Simulation summary

Task: estimate the MEAM (force field) result for L11 PtCu (R-3m, #166) (+2% biaxial strain in the (0001) plane).
Answer: lowest optical phonon at the zone centre (negative if imaginary) 105.6 cm⁻¹

Q: What does DFT (PBEsol) give for AlCu (R-3m, #166) (remark: without LO-TO splitting)?
A: The highest zone-center phonon frequency is 307 cm⁻¹.

Q: What does PET-OMAD-S (machine-learned potential) give for ScGaPAs (R3m, #160)?
A: The volume is 24.1 Å³ per atom.

Q: What does GW (G0W0@PBE) give for ScInN2 (P3m1, #156)?
A: The calculated smallest direct gap is 2.191 eV.

Q: What does PET-OMat-S (machine-learned potential) give for T2-MgAl2C2 (P-3m1)?
A: The volume is 11.5 Å³ per atom.
Measurements on it find a volume of 11.49 Å³/atom (298 K, diffraction).

Task: estimate the GFN1-xTB (tight binding) result for SnGeSi4 (I-4m2).
Answer: elastic constant C44 36.49 GPa, Poisson's ratio (Hill average) 0.320, Vickers hardness (empirical estimate) 4.861 GPa, longitudinal speed of sound in a polycrystal 5.862 km/s, transverse speed of sound in a polycrystal 3.018 km/s and elastic Debye temperature 349.9 K

Task: estimate the r2SCAN meta-GGA result for rock-salt ScSb (Fm-3m, #225).
Answer: volume 25.4 Å³ per atom
In experiments on ScSb (Fm-3m), the volume is 24.87 Å³/atom (diffraction).

Q: What does DFT-LDA give for hcp Ru (at 3 GPa)?
A: The lowest optical phonon at the zone centre (negative if imaginary) is 202.1 cm⁻¹.

Q: What does optB88-vdW give for AlBP2 (R3m, #160) (+1.6% uniaxial strain along [0001]) (remark: without LO-TO splitting)?
A: The highest zone-center phonon frequency is 674 cm⁻¹.

Task: estimate the DFT (PBEsol) result for CsKH2 (P4/mmm, #123).
Answer: transverse speed of sound in a polycrystal 1.788 km/s and elastic Debye temperature 195.8 K

Q: What does PBE+D3 give for CaF2 (Fm-3m) (+0.5% uniaxial strain along [001])?
A: The calculated band gap is 7.16 eV.
In the lab, unstrained CaF2 (Fm-3m) shows a band gap of 11.8 eV.

Q: What does DFT (PBE) give for NbTaVC2 (R3m, #160)?
A: The density of states within about 0.2 eV of the Fermi level is 0.391 states/eV per atom.